As measured, Ag2GeS3 (Cmc21) has a volume of 22.06 Å³/atom (diffraction). We ran SevenNet-0 (machine-learned potential) on Ag₂GeS₃ [Cc] and found that its volume per atom is 22.9 A^3/atom. When HfWTi₂O₈ [Pmmm] is calculated with DFT-LDA, the calculated bandgap energy is 0.00 eV. We ran DFT (PBEsol) on Zr4CSb4 [I4/mmm] and found that its ρ_calc is 5.335 g/cc, its mean nearest-neighbor separation is 2.635 Å, its lattice parameter a is 4.555 Å, its unit-cell edge length c is 25.92 Å and its mean first-shell distance ⟨R⟩ for the Sb site is 3.002 Å. When In2O3 [Pbca] (+3% biaxial strain in the (001) plane, other dimensions held) is calculated with DFT (PBE), the hole effective mass (harmonic mean over directions) is 2.469 m₀ and the mean in-plane stress σ∥ (positive = tensile) is 8.456 GPa.